Computed values

According to r²SCAN+U, KVO$_{2}$(SO$_{4}$) in P2$_{1}$/c has a calculated direct gap E$_{g}$^dir of 3.55 eV. At the HSE06 level, Cu$_{2}$ZnBr$_{4}$ in P$\bar{4}$2m shows a calculated direct gap E$_{g}$^dir of 2.77 eV, a D$_{calc}$ of 4.62 g/cm³ and an energy relative to competing phases of 5 meV/atom. At the HSE06 level, CsNaHfTe$_{3}$ in C2/c shows a calculated direct gap E$_{g}$^dir of 1.78 eV. According to HSE06, BiAl(BO3)2 in R-3 has a calculated direct gap E$_{g}$^dir of 5.80 eV. According to HSE06, tetraindium triselenide in Pnnm has a calculated direct gap E$_{g}$^dir of 0.82 eV, a calculated E$_{gap}$ with SO coupling of 0.80 eV, a D$_{calc}$ of 5.72 g/cm³ and an energy relative to competing phases of 32 meV/atom. In the lab, it shows a band gap of 0.62 eV (optical measurement) and a band gap of 0.65 eV. According to r2SCAN, PbSnO4 in I-4 has a calculated direct gap E$_{g}$^dir of 1.67 eV. At the HSE06 level, KScS$_{2}$ in P6$_{3}$/mmc shows a calculated direct gap E$_{g}$^dir of 3.71 eV. According to HSE06, α-cadmium uranate has a calculated direct gap E$_{g}$^dir of 3.93 eV, a D$_{calc}$ of 9.20 g/cm³ and an energy relative to competing phases of 60 meV/atom. According to HSEsol, cubic calcium hexafluorozirconate has a calculated direct gap E$_{g}$^dir of 9.38 eV, a calculated E$_{gap}$ with SO coupling of 9.34 eV, a D$_{calc}$ of 2.67 g/cm³ and an energy relative to competing phases of 5 meV/atom. According to HSE06, Te$_{2}$Se in P6$_{3}$mc has a calculated direct gap E$_{g}$^dir of 0.70 eV and a calculated E$_{gap}$ with SO coupling of 0.13 eV. At the HSE06 level, α-boron suboxide shows a calculated direct gap E$_{g}$^dir of 2.81 eV. According to HSE06+D3, ZnGa$_{2}$GeN$_{4}$ in I$\bar{4}$2m has a calculated direct gap E$_{g}$^dir of 3.16 eV, a calculated E$_{gap}$ with SO coupling of 3.16 eV, a D$_{calc}$ of 6.24 g/cm³ and an energy relative to competing phases of 9 meV/atom. Experimentally, ZnGa2GeN4 (alloy, P63mc) has a band gap of 3.02 eV. According to HSE06, chalcopyrite silver gallium sulfide has a calculated direct gap E$_{g}$^dir of 2.29 eV. Experiment gives it a band gap of 2.64 eV (chalcopyrite, 298 K, direct). According to HSE06, SrCaCd$_{2}$O$_{4}$ in R$\bar{3}$m has a calculated direct gap E$_{g}$^dir of 3.27 eV and a calculated E$_{gap}$ with SO coupling of 3.26 eV. According to HSE06, Ca$_{2}$ZnAsN in P2$_{1}$/m has a calculated direct gap E$_{g}$^dir of 1.58 eV, a calculated E$_{gap}$ with SO coupling of 1.45 eV, a D$_{calc}$ of 3.94 g/cm³ and an energy relative to competing phases of -35 meV/atom. At the HSE06 level, Sr$_{2}$P$_{2}$Se$_{6}$ in P2$_{1}$/c shows a calculated direct gap E$_{g}$^dir of 3.18 eV and a calculated E$_{gap}$ with SO coupling of 3.16 eV. According to HSE06, Ba2CeO6Pb in R-3 has a calculated direct gap E$_{g}$^dir of 3.76 eV, a calculated E$_{gap}$ with SO coupling of 3.64 eV, a D$_{calc}$ of 7.35 g/cm³ and an energy relative to competing phases of -10 meV/atom. At the HSE06 level, HgTeO$_{4}$ in P2/c shows a calculated direct gap E$_{g}$^dir of 3.32 eV, a calculated E$_{gap}$ with SO coupling of 2.85 eV, a D$_{calc}$ of 7.29 g/cm³ and an energy relative to competing phases of -26 meV/atom. According to HSE06, skutterudite Co$_{2}$Ge$_{3}$S$_{3}$ has a calculated direct gap E$_{g}$^dir of 1.40 eV. At the HSE06 level, GaAl3Sb4 in P-43m shows a calculated direct gap E$_{g}$^dir of 1.34 eV. At the r²SCAN+rVV10 level, Ge$_{2}$TeS$_{2}$ in Cc shows a calculated direct gap E$_{g}$^dir of 1.72 eV. At the HSE06 level, magnesium metaborate in Pbcn shows a calculated direct gap E$_{g}$^dir of 7.34 eV. At the HSE06 level, SrRuO$_{4}$ in I4$_{1}$/a shows a calculated direct gap E$_{g}$^dir of 2.34 eV and a calculated E$_{gap}$ with SO coupling of 2.20 eV. According to r²SCAN+U, YCrO$_{4}$F in P2$_{1}$/c has a calculated direct gap E$_{g}$^dir of 2.87 eV. At the HSE06 level, barium metasilicate in R$\bar{3}$m shows a calculated direct gap E$_{g}$^dir of 5.69 eV, a D$_{calc}$ of 6.03 g/cm³ and an energy relative to competing phases of 284 meV/atom. In the lab, BaSiO3 (orthorhombic, P212121) shows a density of 4.399 g/cm³ (298 K). According to HSE06, Ti$_{3}$SnO$_{8}$ in Cmmm has a calculated direct gap E$_{g}$^dir of 3.42 eV and a D$_{calc}$ of 5.03 g/cm³. According to r²SCANh, monoclinic silver(II) oxide has a calculated direct gap E$_{g}$^dir of 1.07 eV, a calculated E$_{gap}$ with SO coupling of 0.79 eV, a D$_{calc}$ of 7.60 g/cm³ and an energy relative to competing phases of 35 meV/atom. In the lab, AgO (P21/c) shows a band gap of 1.0 eV (lower end of a quoted experimental range) and a density of 7.483 g/cm³ (298 K). At the HSE06 level, V(PO4)F in C2/c shows a calculated direct gap E$_{g}$^dir of 2.87 eV. At the r²SCAN+U level, Cu3ZnV4O14 in P1 shows a calculated direct gap E$_{g}$^dir of 2.17 eV. According to HSE06, K2PtAs2 in Cmcm has a calculated direct gap E$_{g}$^dir of 1.12 eV, a D$_{calc}$ of 4.89 g/cm³ and an energy relative to competing phases of -28 meV/atom. According to HSE06, Mg$_{2}$GeSiN$_{4}$ in Pmn2$_{1}$ has a calculated direct gap E$_{g}$^dir of 3.96 eV. According to HSE06, A-type praseodymium(III) oxide in P$\bar{3}$m1 (remark: 4f levels left out) has a calculated direct gap E$_{g}$^dir of 5.54 eV.